{"formula": "ZnBe2S3", "sg": "Cc", "xc": "DFT (PBEsol)", "calculated lowest direct bandgap [eV]": 3.170}
{"formula": "AlB₄As₅", "sg": "#44", "xc": "MACE-MPA-0 (machine-learned potential)", "bulk modulus B0 [GPa]": 124}
{"formula": "orthorhombic WO₃", "sg": "#60", "case": "+3.6% uniaxial strain along [001]", "xc": "DFT (PBEsol)", "cell volume per atom [A^3/atom]": 13.9, "experimental value": "unstrained WO3 (P21/c): volume 13.22 Å³/atom (diffraction)"}
{"formula": "YbZn", "sg": "#221", "case": "on the lattice of YbPt", "xc": "rVV10", "remark": "doubtful: the average over energy may be far from the value at the Fermi level itself, and can even change the other way", "DOS near EF (about ±0.2 eV) [states/eV per atom]": 1.506}
{"formula": "Mg₄Sn₃GeAs₈", "sg": "#1", "case": "+2% uniaxial strain along [001], other dimensions held", "xc": "mBEEF", "harmonic mean of the directional hole effective masses [m_0]": 0.246}
{"formula": "KO₃I", "sg": "#11", "xc": "DFT (PBEsol)", "formation energy from the elements [eV per atom]": -1.07, "experimental value": "formation enthalpy -508.2 kJ/mol, or -1.053 eV/atom (monoclinic, 298 K)"}
{"formula": "KS", "sg": "#194", "case": "started as NiAs type", "xc": "PET-OMAD-S (machine-learned potential)", "cell volume per atom [A^3/atom]": 26.4}
{"formula": "Sc₂CoAlGe", "sg": "#12", "xc": "DFT (LDA)", "remark": "doubtful: it includes the strain energy of another functional's geometry", "formation energy from the elements [eV per atom]": -0.69}
{"formula": "HfZrGe₂O₈", "sg": "#111", "xc": "DFT (LDA)", "remark": "doubtful: it includes the strain energy of another functional's geometry", "formation energy from the elements [eV per atom]": -2.82}
{"formula": "AgSbS16F6", "sg": "C2/c", "xc": "HSE06+D3(BJ)", "cell volume per atom [A^3/atom]": 21.2, "experimental value": "volume 21.92 Å³/atom (diffraction)"}
{"formula": "FePtCu₂", "sg": "#119", "xc": "TASK", "DOS near EF (about ±0.2 eV) [states/eV per atom]": 0.559, "mean Fermi speed [10⁵ m/s]": 3.499, "spin polarization ratio near the Fermi energy [%]": -61.20, "largest local spin magnetic moment μ_spin [μ_B]": 3.441}
{"formula": "MnCu₂B₄", "sg": "#71", "xc": "DFT (PBEsol)", "formation energy from the elements [eV per atom]": 0.05}
{"formula": "TaCo2Al3", "sg": "P4/mmm", "xc": "mBEEF", "DOS near EF (about ±0.2 eV) [states/eV per atom]": 0.451}
{"formula": "NaCu₂VS₄", "sg": "#111", "xc": "MACE-MPA-0 (machine-learned potential)", "elastic stiffness coefficient c11 [GPa]": 63.32, "elastic stiffness coefficient c12 [GPa]": 8.29, "elastic stiffness coefficient c13 [GPa]": 9.38, "elastic stiffness coefficient c33 [GPa]": 36.71, "elastic stiffness coefficient c44 [GPa]": -1.14}
{"formula": "Ni₆CoSi₇", "sg": "#123", "case": "-1.5% biaxial strain in the (100) plane", "xc": "hybrid DFT (HSE06)", "DOS near EF (about ±0.4 eV) [states/eV per atom]": 0.214, "average in-plane normal stress (+ tensile, − compressive) [GPa]": -0.441}
{"formula": "MnCo₇", "sg": "#225", "case": "at 9 GPa", "xc": "LDA+SOC", "magnetic moment [μ_B/atom]": 0.93}